According to r2SCAN+rVV10, Sn₃Se₂S₄ [C2/m] has a Λ50 at 300 K (phonon BTE, r2SCAN) of 47.6 nm, an isotopically pure average lattice thermal conductivity at 300 K (r2SCAN, BTE) of 6.96 W/m-K and a maximum over directions of the lattice thermal conductivity (LTC) at 300 K using r²SCAN with a dispersion correction of 10.4 W/m-K.

According to r2SCAN+rVV10, RbCrI3 [C2/c] has a volume per atom of 37.8 A^3/atom. When RbCrI3 (C2) is measured, the volume is 37.65 Å³/atom (diffraction).

At the r2SCAN, averaged at 300 K level, AgFeSe₂ [Pna2₁] shows an average hole effective mass of 0.63 m_0.

At the r2SCAN+rVV10, from the optical spectrum level, CsSn₅ [P6/mmm] shows a ħω_p (Drude) of 6.24 eV.

At the r2SCAN+rVV10 level, YSbO₃ [P2₁/c] shows a net magnetization of 0.00 μ_B/atom.

At the DFT-PBEsol level, Sc₃Zr₂S₄ [P3̄m1] shows a room-temperature resistivity of 44.7 micro-ohm cm.

According to DFT-r2SCAN, CsSnF₃ [Pnma] has a volume per atom of 22.4 A^3/atom. Experimentally, CsSnF3 (P21/c) has a volume of 22.72 Å³/atom (296 K, diffraction).

According to DFT-r2SCAN, LaRuP [I4₁md] has a volume per atom of 20.6 A^3/atom.

At the phonons alone in PBEsol, at 300 K level, MgRuGe [P4/nmm] shows an electron mean free path λ (300 K) of 12.4 nm.

According to a relaxation time of 10 fs in r2SCAN with spin-orbit coupling, CuCl [P42/ncm] (temperature: 600, doping: 21) has an n-type PF_max (600 K, τ = 10 fs) of 10.1 μW/(cm K²) and a maximum p-type power factor at 600 K (τ = 10 fs) of 38.2 μW/(cm K²).

According to DFT-r2SCAN, 6R-TaS₂ [R3m] has a solar absorptance αs (flat surface) of 63 %, a localized surface plasmon resonance quality factor −ε1/ε2 at 1550 nm of 3.70, a reflectance (1550 nm) of 73 %, a reflectance difference between polarizations at 1550 nm of 62 points and a plasma frequency anisotropy ωp,mid/ωp,max along the principal axes of 1.

According to DFT-r2SCAN, Li₂MgH₄ [P4₁22] has a crystal density of 1.02 g cm⁻³ and a formation energy with respect to competing phases of 10 meV/atom.